Simulation summary

When unstrained BN (cubic, F-43m) is measured, the static permittivity is 7. We ran PBE+D4 on c-boron nitride (-1% (001) biaxial strain) and found that its static k value is 6.8.
When Na3V2SbO6 in C2/m is calculated with r2SCAN, the highest spin moment of any atom is 2.510 Bohr magnetons.
When NaLiMg2F6 in Amm2 (-1% biaxial strain in the (100) plane) is calculated with PBEsol, the strain energy Es is 1.337 meV atom⁻¹ and the average in-plane normal stress (+ tensile, − compressive) is -1.437 GPa.
When Al3P2As in P3m1 (+0.5% uniaxial strain along [0001]) is calculated with PBEsol, the wavenumber of the lowest-lying optical phonon at the Brillouin zone centre (negative if imaginary) is 74.71 cm-1 and the mean high-frequency relative permittivity is 8.717.
When HfZrTiSiO8 in P2 (+1% (100) biaxial strain) is calculated with PBEsol (remark: doubtful), the conduction-band effective mass is 1.05 m₀.
We ran SCAN on HfSnSO in P3m1 and found that its formation energy per atom is -1.56 eV atom⁻¹.
We ran WC on γ-TiCu (+1% (100) biaxial strain) and found that its density of states at the Fermi energy is 0.625 states/eV per atom and its mean magnitude of the group velocity on the Fermi surface is 3.928 10⁵ m/s.
When SnSi5C6 in P31m is calculated with PBE, the harmonic average of the effective mass of holes over crystal directions is 0.654 m₀.
When Fe3Pd in Cmmm (pressurized to 3 GPa) is calculated with PBE, the density of electronic states g(E) within roughly 0.2 eV on either side of the Fermi level is 0.824 states/eV per atom, the mean magnitude of the group velocity on the Fermi surface is 3.424 10⁵ m/s, the spin polarisation of the electronic states near the Fermi level is -46.94 %, the highest spin moment of any atom is 2.728 Bohr magnetons and the enthalpy difference with respect to the Pm-3m structure is -15.33 meV atom⁻¹.
When delta′-niobium mononitride ([1-100] axis strained uniaxially by +0.8%) is calculated with r2SCAN, the density of electronic states g(E) within roughly 0.2 eV on either side of the Fermi level is 0.297 states/eV per atom, the mean magnitude of the group velocity on the Fermi surface is 4.222 10⁵ m/s, the strain energy Es is 0.482 meV atom⁻¹ and the longitudinal stress in uniaxial tension (+) or compression (−) is 2.219 GPa.
Measurements on FeNbO4 (P2/c) find a volume of 10.82 Å³/atom (diffraction). We ran CHGNet 0.3.0 (machine-learned potential) on iron orthoniobate in Cmmm (remark: not the ground state) and found that its V/N is 11.5 Å3/atom.
We ran r2SCAN on Nb3WO8 in Cmmm (pressurized to 12 GPa) and found that its V/N is 11.2 Å3/atom.
When carbon dioxide in P42/mnm is calculated with r2SCAN, the theoretical direct band gap is 1.519 eV.
When In3Br2I in P-6m2 is calculated with MS2 (remark: doubtful: it includes the strain energy of another functional's geometry), the formation energy per atom is -0.50 eV atom⁻¹.
We ran LDA on ordered VW0.5Mo0.5S4 in P-6m2 (+0.75% (0001) biaxial strain) (remark: doubtful) and found that its strain energy Es is 1.739 meV atom⁻¹ and its average in-plane normal stress (+ tensile, − compressive) is 2.124 GPa.
When Al3GaBi4 in P-43m (+1% biaxial strain in the (001) plane, other dimensions held) is calculated with PBEsol, the theoretical E_gap is 0.00 eV.
We ran PBEsol on HfTa5C6 in P-3m1 and found that its density of electronic states g(E) within roughly 0.4 eV on either side of the Fermi level is 0.300 states/eV per atom.
Experiment gives KBr (Fm-3m) a volume of 35.94 Å³/atom (diffraction). When potassium bromide in F-43m is calculated with PET-OMat-S (machine-learned potential), the V/N is 51.7 Å3/atom.
When InAlO3 in P63/mmc (pressurized to 3 GPa) is calculated with PBE, the unit-cell edge length a is 3.269 Å, the length of lattice vector c is 11.97 Å, the mass per unit volume is 5.692 g/cc, the average distance from each atom to its closest neighbor is 1.948 Å, the shortest bond length from In to its first coordination sphere is 2.186 Å and the longest center-to-vertex distance in the In coordination polyhedron is 2.186 Å.
We ran PBEsol on Hf2ZrGeSi2N8 in C2 ([010] axis strained uniaxially by -1%) and found that its strain energy Es is 0.680 meV atom⁻¹ and its longitudinal stress in uniaxial tension (+) or compression (−) is -1.752 GPa.
When a free-standing 2D crystal of MgP2SnS6 (strained +1.6% along both in-plane axes) is calculated with HSE06@PBE, the theoretical direct band gap is 3.186 eV.
We ran rSCAN on MgNiCr4O8 in F-43m and found that its highest spin moment of any atom is 2.889 Bohr magnetons.
When NiAl in P-6m2 (on the lattice of AgAl) is calculated with r2SCAN, the density of electronic states g(E) within roughly 0.2 eV on either side of the Fermi level is 0.623 states/eV per atom, the mean magnitude of the group velocity on the Fermi surface is 4.419 10⁵ m/s and the highest spin moment of any atom is 0.000 Bohr magnetons.
When TeMoO6 in Amm2 is calculated with PBE (remark: doubtful: it includes the strain energy of another functional's geometry), the formation energy per atom is -0.92 eV atom⁻¹.
We ran AM05 on VCoSi in F-43m (under uniaxial strain of +3% in the [001] direction, other dimensions fixed) (remark: without LO-TO splitting) and found that its maximum zone-center phonon frequency (no LO-TO splitting) is 371 cm-1.
We ran optB86b-vdW on Sc4Al3Ru in Im-3m and found that its V/N is 18.2 Å3/atom.
When hafnium orthosilicate in C2 (pressurized to 4 GPa) is calculated with PBEsol, the conduction-band effective mass is 1.33 m₀.
When In3PSb2 in P3m1 is calculated with PBE, the V/N is 33.5 Å3/atom.
We ran PBE0 on LiAgSe in P4/nmm (+2% (001) biaxial strain) and found that its theoretical direct band gap is 2.494 eV.
We ran AM05 on cubic PbZrO3 in Pm-3m and found that its conduction-band effective mass is 0.27 m₀.
We ran WC on Ti3Cu in Pm-3n and found that its B0 is 133 GPa.
When Mo2CrN3 in Cmc21 is calculated with r2SCAN, the formation energy per atom is -0.46 eV atom⁻¹.